Calculated properties

Calculations on Yb2FeSbO7 (Imma) with r2SCAN+U yield a volume of 11.9 A^3/atom.
Calculations on Mg4Bi3 (I-43d) with r2SCAN+rVV10 yield a volume of 25.6 A^3/atom.
With r2SCAN+rVV10, we obtain for KPb2PuBr8 (No. 10) a volume of 36.5 A^3/atom.
With r2SCAN, we obtain for YRh4Sn3 (No. 166) a volume of 17.9 A^3/atom.
With r2SCAN+rVV10, we obtain for Tl4MgU3Te8 (R-3m) a volume of 34.5 A^3/atom.
Calculations on RbSr2PuBr8 (No. 10) with r2SCAN+rVV10 yield a volume of 37.9 A^3/atom.
With r2SCAN, we obtain for LaNi4Au8 (No. 139) a volume of 16.6 A^3/atom.
Calculations on TaRh2Te6 (C2/m) with r2SCAN+rVV10 yield a volume of 25.2 A^3/atom.
Calculations on Sc5Rh2 (No. 72) with r2SCAN yield a volume of 20.1 A^3/atom.
Calculations on Y6Ru5Rh (No. 71) with r2SCAN yield a volume of 19.6 A^3/atom.
Calculations on CdZnS2 (No. 156) with r2SCAN yield a volume of 22.4 A^3/atom.
Calculations on Zr6In2S (No. 225) with r2SCAN yield a volume of 22.4 A^3/atom.
Calculations on BaLa5Ag6 (No. 65) with r2SCAN yield a volume of 28.6 A^3/atom.
With r2SCAN, we obtain for YSiBO5 (No. 152) a volume of 10.4 A^3/atom.
Calculations on MgZn (No. 65) with r2SCAN yield a volume of 17.4 A^3/atom.
Calculations on Na7PaO6 (R3) with r2SCAN yield a volume of 14.3 A^3/atom.
Calculations on GaCr3Se5 (C2/m) with r2SCAN yield a volume of 22.2 A^3/atom.
With r2SCAN, we obtain for Nb2Zn3Ga (No. 166) a volume of 14.9 A^3/atom.
Calculations on Sc3Rh2Si4 (No. 12) with r2SCAN yield a volume of 16.4 A^3/atom.
Calculations on GdPd2Cd (No. 194) with r2SCAN yield a volume of 20.3 A^3/atom.
Calculations on zinc ultraphosphate (ZnP4O11) (No. 2) with r2SCAN yield a volume of 12.4 A^3/atom. In the lab, ZnP4O11 (P21/c) shows a volume of 12.82 Å³/atom (diffraction).
Calculations on K2Zr(PO4)2 (No. 147) with r2SCAN yield a volume of 16.1 A^3/atom.
Calculations on AcPa3O8 (No. 166) with r2SCAN yield a volume of 14.3 A^3/atom.
With r2SCAN, we obtain for La2InSi (No. 38) a volume of 29.6 A^3/atom.